Formula	Space group	System	Method	Result	expt.
MoSSe	P-3m1	two-dimensional (2D) nanosheet, 2-layer	revPBE	ionization energy 5.6 eV	-
InGa2AlSb4	R3m	neutral Al_Ga defect (site 1 of 2), supercell of 32 atoms	AM05	calculated gap between filled and empty levels 0.053 eV	-
TlInBi2F8	Cm	-	PBE	mean electron effective mass 0.86 m_e	-
SnPt2Se6	-	two-dimensional (2D) nanosheet	PBEsol	electron affinity 4.4 eV	-
zinc-blende InP	F-43m	neutral V_P defect, 32-atom supercell, P-rich conditions	r2SCAN	formation energy 3.2 eV	-
zinc-blende ZnS	-	neutral Zn_i defect, supercell of 32 atoms	HSE06@PBE	calculated widest gap near the Fermi level 2.255 eV; calculated gap between filled and empty levels 1.148 eV	undoped ZnS (zincblende, F-43m): band gap = 3.8 eV (direct)
BiSbSe2Te	R3m	-	PBE+D3(BJ)	lattice constant a 4.171 Å; lattice constant c 28.75 Å; density 7.085 g/cm³; mean distance to the nearest neighbour 2.907 Å; mean spacing of the layers 9.585 Å	a = 4.16, c = 29.41 Å (powder XRD of crushed crystals)
Ni2TaCo6Al3	Pmm2	-	PBEsol	volume 12 Å³/atom	-